Computed values

| formula | space group | system | theory | remark | result | experiment |
|---|---|---|---|---|---|---|
| paraelectric LiNbO3 | R-3c | -1.5% biaxial strain in the (11-20) plane | PBEsol | - | lattice parameter a 5.138 Å; c-axis length 13.43 Å; volumetric mass density 4.740 g/cm^3; mean nearest-neighbour distance 1.950 Å; minimum first-shell distance around Nb 1.963 Å; longest Nb–neighbour distance in the first coordination sphere 1.979 Å | unstrained LiNbO3 (R-3c): a = 5.138, c = 13.499 Å (diffraction); unstrained LiNbO3 (R3c): density = 4.7 g/cm³ (single crystal, Li-deficient) |
| CoPtNi2Si4 | Pm | +2.4% biaxial strain in the (001) plane | GFN1-xTB (tight binding) | doubtful: it relaxed to a cell whose proportions differ from the given one's by over 8% | volume per atom 14 Å³ per atom | - |
| H2YGaO4 | Pm | -3% biaxial strain in the (001) plane | PBE | - | longest H–neighbour distance in the first coordination sphere 1.026 Å; lattice strain Δd/d_0 of the (001) planes 2.623 % | - |
| GeSiBi2Cl2 | Pmm2 | - | r2SCAN+rVV10 | doubtful | density of electronic states g(E) within roughly 0.2 eV on either side of the Fermi level 0.301 states/eV per atom | - |
| tetragonal perovskite PbTiO3 | - | - | LDA (VWN) | - | theoretical band gap E_g 1.9 eV | - |
| B3PAsSb | P3m1 | - | PET-OMAD-S (machine-learned potential) | - | volume per atom 14 Å³ per atom | - |
| ordered WS1.5Se0.5 | - | ultrathin sheet, +1% uniaxial strain along a shortest lattice vector | PBE | doubtful | electron affinity 3.7 eV | - |
| ordered Ta0.5Nb0.5Co2 | F-43m | -1% uniaxial strain along [001] | PBE | - | density of electronic states g(E) within roughly 0.2 eV on either side of the Fermi level 1.522 states/eV per atom; spin polarization P close to the Fermi level -10.89 %; largest on-site spin moment 0.245 μ_B; elastic strain energy 1.116 meV per atom; uniaxial stress σ (positive in tension) -2.676 GPa | - |
| TaNbVN3 | P3m1 | - | SevenNet-l3i5 (machine-learned potential) | - | formation energy from the elements -1.0 eV/atom | - |
| MoSn2S3Se3 | Cm | - | optB88-vdW | - | theoretical band gap E_g 0.0 eV | - |
| La2ReO5 | I4/m | -1.5% uniaxial strain along [110] | PBEsol | - | elastic strain energy 1.642 meV per atom; uniaxial stress σ (positive in tension) -2.188 GPa | - |
| SrGe6N8 | Imm2 | on the lattice of SrSi6N8 | HSE06@PBE | - | theoretical band gap E_g 4.1 eV | - |
| TiSiC2 | P3m1 | - | PBE | without LO-TO splitting | maximum zone-center phonon frequency (no LO-TO splitting) 790 cm⁻¹ | - |
| La3NbO7 | Cmcm | - | HSE06@PBE | - | theoretical band gap E_g 4.8 eV | La3NbO7 (phase not stated): band gap = 3.9 eV (powder) |
| InGaO3 | R32 | - | PET-OMat-S (machine-learned potential) | - | volume per atom 12 Å³ per atom | InGaO3 (P63/mmc): volume = 11.42 Å³/atom (diffraction) |
| ordered PdGe0.5Si0.5 | Pmn21 | +3% uniaxial strain along [010] | LDA | - | density of electronic states g(E) within roughly 0.2 eV on either side of the Fermi level 0.256 states/eV per atom | - |
| SrCaHfTiO6 | F-43m | - | PBE | - | theoretical min. direct gap 2.498 eV | - |
| Zn6S3Se2Te | P3m1 | - | Stillinger-Weber (force field) | - | C44 30.08 GPa; ν_VRH 0.332; aggregate compressional wave velocity V_P 5.457 km/s; shear sound speed (polycrystalline) 2.736 km/s; θ_D from elastic constants 323.6 K | - |
| WMoS2Te2 | - | ultrathin sheet | PBEsol | - | IP 5.1 eV | - |
| Mg4CdHgO6 | P2/m | - | WC | - | theoretical band gap E_g 1.3 eV | - |
| Cs2AgBiBr6 | I4/mmm | - | MACE-MPA-0 (machine-learned potential) | - | volume per atom 38 Å³ per atom | - |
| bixbyite Sc2O3 | - | - | PBE | doubtful | hole eff. mass (directional harmonic avg.) 1.656 m_e | - |
| Cu2MnGaSe4 | I-4 | +0.5% uniaxial strain along [001] | PBEsol | - | net magnetic moment μ 0.5 μB/atom | - |
| Mg2Cd3ZnTe6 | C222 | +0.5% uniaxial strain along [100] | r²SCAN | - | theoretical min. direct gap 1.792 eV | - |